Task: estimate the hybrid DFT (HSE06) result for manganese disulfide [P63mc, no. 186] (-3.6% biaxial strain in the (0001) plane).
Answer: calculated energy band gap 0.00 eV
In experiments on unstrained MnS2 (Pa-3), the band gap is 2.0 eV (approximate value quoted from Zhou et al.).

Q: What does r²SCAN+D3(BJ) give for C34H16 [P21/c, no. 14]?
A: The average volume per atom is 9.0 Å^3/atom.
Experimentally, it has a volume of 9.23 Å³/atom (100 K, diffraction).

Task: estimate the SevenNet-0 (machine-learned potential) result for Ag2Al2CaMg [P-3m1, no. 164] (remark: doubtful: it relaxed to a cell whose proportions differ from the given one's by over 8%).
Answer: B0 49 GPa

Task: estimate the DFT (PBEsol) result for Sc2SbTe [R-3m].
Answer: Debye characteristic temperature from elastic data 295.3 K

Task: estimate the PBEsol+DMFT result for CrCo2Ge [Fm-3m].
Answer: largest screened d-shell local moment in the paramagnetic phase 2.842 μB and highest instantaneous on-site magnetic moment of the d electrons 3.224 μB

Q: What does hybrid DFT (HSE06) give for Ba2BiI [R-3m, no. 166]?
A: The lattice parameter a is 5.131 Å, the unit cell dimension c is 24.94 Å, the density is 5.349 g/cm3 and the average distance from each atom to its closest neighbor is 3.550 Å.

Q: What does hybrid DFT (HSE06) give for AlCrO2Zr6 [Amm2, no. 38] (at 4 GPa)?
A: The calculated energy band gap is 0.00 eV.

Q: What does DFT (PBEsol) give for Al5As5B2P2 [R3m, no. 160] (+2% biaxial strain in the (0001) plane) (remark: doubtful: the gap is so narrow that the bands may be inverted)?
A: The electron band mass is 0.26 m_e.

Task: estimate the r²SCAN+D3(BJ) result for CF2Sc2 [R-3m, no. 166] (+1.5% shear strain between [11-20] and [0001]).
Answer: average distance from each atom to its closest neighbor 2.209 Å, shortest C–neighbor distance in the first coordination shell 2.270 Å and maximum distance from C to its first-shell neighbors 2.271 Å

Task: estimate the DFT (PBEsol) result for C6TiW3Zr2 [P4mm, no. 99] (on the lattice of Ta2W3TiC6).
Answer: near-Fermi-level density of states (DOS, window half-width ≈ 0.4 eV) 0.354 states/eV per atom

Task: estimate the vdW-DF result for MgIn2S4 [P63mc].
Answer: average volume per atom 25.7 Å^3/atom
Experimentally, MgIn2S4 (Fd-3m) has a volume of 21.80 Å³/atom (diffraction).

Task: estimate the rVV10 result for C10F4N4S4 [P21/c] (on the lattice of C10H4N4S4) (remark: without LO-TO splitting).
Answer: highest-frequency Γ mode without LO–TO splitting 1551 cm^-1

Task: estimate the PBEsol+DMFT result for IrMnPt6 [I4/mmm, no. 139] (+2.4% biaxial strain in the (001) plane, other dimensions held).
Answer: largest screened d-shell local moment in the paramagnetic phase 4.347 μB and highest instantaneous on-site magnetic moment of the d electrons 4.412 μB

Task: estimate the r²SCAN+D3(BJ) result for germanium phosphide [Cmc21, no. 36] (on the lattice of SiP).
Answer: average distance from each atom to its closest neighbor 2.304 Å and ⟨d⟩ from the Ge site to its 4 NNs 2.340 Å

Q: What does MS2 give for a 2D sheet of CdSeSnTe (+2% biaxial strain in its plane) (remark: doubtful)?
A: The electron affinity χ is 4.62 eV.

Q: What does DFT (LDA) give for Al3Co2Ir2Pt [Pmm2, no. 25]?
A: The near-Fermi-level density of states (DOS, window half-width ≈ 0.2 eV) is 0.709 states/eV per atom, the spin polarization near EF is -10.06 % and the highest spin moment of any atom is 0.685 μB.